Simulation summary

| formula | space group | method | remark | result | measured |
|---|---|---|---|---|---|
| C₂₆H₂₆S₂ | P1̄, triclinic | r2SCAN+rVV10 shifted to the HSE06 gap | - | direct-transition absorption onset at α = 1 × 10⁴ cm⁻¹ 3.13 eV; theoretical blueshift of the absorption onset from the bandgap 0.01 eV; direct-transition absorption onset at α = 10 × 10⁴ cm⁻¹ 3.15 eV; 589 nm absorption coefficient due to k-conserving transitions 0.00 per μm; maximum theoretical PV efficiency for a 0.5-micrometer-thick absorber (direct absorption only) 3.2 % | - |
| Ba₄SrSn₅O₁₅ | P4/mmm, tetragonal | r2SCAN + SOC | - | spin-orbit-induced spin splitting in the valence band 0.00 meV; spin-splitting parameter α of the valence band 0.00 eV Å; spin splitting ΔCB 0.00 meV; SOC-induced spin-splitting parameter α (conduction band) 0.00 eV Å | - |
| Ca₃BiP | Pm3̄m, cubic | r2SCAN+rVV10 | - | splitting of the top two valence bands 0.00 eV | - |
| Y₂GaSn | P2₁/m, monoclinic | r2SCAN | metallic, and in good metals electrons carry most of the heat | Pugh's ratio B/G 1.47; speed of longitudinal sound waves 4.82 km s⁻¹; transverse acoustic velocity 2.88 km s⁻¹; Debye sound velocity vD 3.18 km s⁻¹; characteristic Debye temperature Θ 321 K; amorphous limit of the lattice thermal conductivity 0.68 W/m·K | - |
| Sr₇SnN₆ | Pbcn, orthorhombic | r2SCAN | - | EFG Vzz (Sn) 2.34 ×10²¹ V/m²; EFG asymmetry (Sn) 0.10 | - |
| Rb₂TeCl₂F₄ | I4/mmm, tetragonal | r2SCAN+rVV10 | - | closest Te–F contact distance 2.06 angstrom; closest Te–Cl contact distance 2.61 angstrom; closest Rb–F contact distance 2.77 angstrom | - |
| KFeInF₆ | C2/c, monoclinic | r2SCAN+U | - | electron effective mass along b 0.61 m_e; electron m* (∥ a) 0.61 m_e; electron effective mass along the c axis 0.76 m_e | - |
| CH₃NH₃SnCl₃ | Pm, monoclinic | r2SCAN+rVV10 | - | V/N 14.8 A^3/atom | - |
| LiSr₂AgO₄ | P4/mmm, tetragonal | r2SCAN shifted to the HSE06 gap | - | refractive index in the long-wavelength limit 2.12; ion-clamped dielectric constant 4.49; optical constant n at 589 nm 2.24; double refraction at long wavelengths 0.394; birefringence value (Δn) at λ = 589 nm 0.524; direct-transition absorption onset at α = 1 × 10⁴ cm⁻¹ 3.09 eV | - |
| SrAgGaF₆ | P3̄1c, trigonal | r2SCAN | - | theoretical Eg^dir 3.04 eV | - |
| HfBe₂ | P6/mmm, hexagonal | r2SCAN | - | bulk modulus B0 131 GPa | - |
| KFe₃(SO₄)₂(OH)₆ | R3̄m, rhombohedral | r2SCAN+U | - | Curie-Weiss temperature θCW -445 K | Curie-Weiss temperature -828 K |
| (NH₄)₂Cu(PO₃F)₂·2H₂O | C2/m, monoclinic | r2SCAN+U+rVV10 | - | energy above hull (E_hull) 10 meV per atom; ρ 2.39 g cm⁻³ | - |
| LaPt₂GaAl | P4/nmm, tetragonal | r2SCAN | - | theoretical band gap with SOC 0.00 eV | - |
| Mg₃RhIn₄ | I4/mmm, tetragonal | r2SCAN | - | average Bader volume of Mg 7.2 Å3; average Bader volume of Rh 24.1 Å3; average Bader volume of In 29.2 Å3 | - |
| C₈H₁₀N₂ | P2₁/c, monoclinic | r2SCAN+rVV10 | - | density of states effective mass for electrons 4.4 m_e; effective density of states in the conduction band at 300 K 2.3e+20 cm⁻³; energy offset of the second conduction band from the first 0.00 eV; mh 1.8 m_e; mdh* 2.0 m_e; effective DOS Nv (T = 300 K) 7e+19 cm⁻³ | - |
| PaI₂Br | Imm2, orthorhombic | r2SCAN+rVV10 | - | energy separation to the next valence band of the same spin 0.26 eV | - |
| K₂BrCl | R3̄m, rhombohedral | r2SCAN+rVV10 | - | electron effective mass in the ab plane 0.42 m_e; electron effective mass along the c axis 0.41 m_e | - |
| La₂Ir₃AuSb₄ | P4̄m2, tetragonal | r2SCAN | - | mean imaginary part of the interband dielectric function from 800 to 2500 nm 24 | - |
| Mg₈InGa₂ | C2/m, monoclinic | r2SCAN | - | small-sphere absorption in water over the 400–700 nm range 7.0 μm²/μm³; small-sphere absorption in water over the 700–1350 nm range 2.5 μm²/μm³ | - |
| BeGeSb₂ | I4̄2d, tetragonal | r2SCAN+rVV10 | - | closest Be–Sb contact distance 2.44 angstrom; closest Ge–Sb contact distance 2.64 angstrom | - |
| hexagonal perovskite Ba₃DyRu₂O₉ | - | r2SCAN | - | largest sphere-integrated spin magnetic moment (4f moments omitted) 1.36 μ_B; ΔE (lowest non-altermagnetic order minus lowest altermagnetic order) -92 meV per magnetic atom | - |
| Cu₄Ge₃SiO₁₂ | Pmm2, orthorhombic | r2SCAN+rVV10 | - | closest Si–O contact distance 1.62 angstrom; closest Ge–O contact distance 1.74 angstrom; closest Cu–O contact distance 1.92 angstrom | - |
| C₁₂H₁₅Cl₂CoN₄O | P1̄, triclinic | r2SCAN + SOC | - | spin-orbit-induced spin splitting in the valence band 0.00 meV; spin-splitting parameter α of the valence band 0.00 eV Å; spin splitting ΔCB 0.00 meV; SOC-induced spin-splitting parameter α (conduction band) 0.00 eV Å | - |